DFT results

Q: What does HSE06 hybrid DFT give for trigonal strontium cadmium oxide (Sr2CdO3) (space group P-3m1, trigonal)?
A: The calculated direct gap Eg^dir is 3.85 eV.

In the lab, ZnO2 (Pa-3) shows a band gap of 4.5 eV (nanostructure, optical measurement).
Task: estimate the r²SCANh result for cubic ZnO2.
Answer: calculated energy gap 4.1 eV

Q: What does Boltzmann equation in r²SCAN+U give for cubic yttrium nickel oxide (Y2Ni2O7) (space group Fd-3m, cubic)?
A: The wave-like tunneling fraction of the lattice thermal conductivity at 300 K from the Boltzmann transport equation with r2SCAN+U is 5.48 %, the lattice thermal conductivity anisotropy κ_max/κ_min at 300 K (r2SCAN+U, BTE) is 1.00, the lattice thermal conductivity along the least conductive direction at 300 K (BTE, r2SCAN+U) is 10.76 W/mK, the average frequency-normalised phonon broadening at 300 K at the r2SCAN+U level is 1.5 % and the mean phonon thermal conductivity κph at 300 K calculated using r2SCAN with a Hubbard U correction is 10.76 W/mK.

Q: What does r²SCAN+U give for orthorhombic cesium molybdenum oxide (Cs2MoO3) (space group Cmcm, orthorhombic)?
A: The calculated direct gap Eg^dir is 2.07 eV and the calculated band gap in the presence of spin-orbit coupling is 2.02 eV.

Task: estimate the r2SCAN meta-GGA result for tetragonal Ag2MgGeS4 (space group I-4, tetragonal).
Answer: density 4.09 g/cm^3, energy relative to competing phases 3 meV per atom and atomisation energy per atom 3.55 eV per atom

Q: What does r2SCAN meta-GGA give for cubic Sr-Hg-Sn compound Sr2HgSn (space group Fm-3m, cubic)?
A: The mean atomic volume is 33 Å3/atom.

Task: estimate the HSE06 hybrid DFT result for monoclinic Y5Bi2O6F9 (space group C2, monoclinic).
Answer: calculated energy gap 4.8 eV

Q: What does r2SCAN meta-GGA give for tetragonal zirconium rhodium nitride (Zr4RhN2) (space group I4/mmm, tetragonal)?
A: The energy relative to competing phases is 71 meV per atom.

Q: What does r2SCAN meta-GGA give for trigonal rubidium magnesium titanium bromide (Rb3MgTiBr9) (space group P3m1, trigonal)?
A: The calculated energy gap is 1.3 eV.

Task: estimate the r2SCAN meta-GGA result for tetragonal ordered BeSn0.5Si0.5P2 (space group I-4, tetragonal).
Answer: density 3.28 g/cm^3, energy relative to competing phases 18 meV per atom and atomisation energy per atom 3.99 eV per atom

Task: estimate the Boltzmann equation in r²SCAN+U result for cubic cadmium manganese iron oxide (CdMnFe4O8) (space group F-43m, cubic) (temperature: 300, grain: 50).
Answer: r2SCAN+U BTE mode-averaged phonon linewidth normalized by frequency at 300 K 2.25 % and wave-like tunneling fraction of the lattice thermal conductivity at 300 K from the Boltzmann transport equation with r2SCAN+U 5.22 %

Q: What does r²SCAN+U give for tetragonal Ba2Sr4PbFe4O10Cl6 (space group P4/mmm, tetragonal)?
A: The incompressibility is 51 GPa.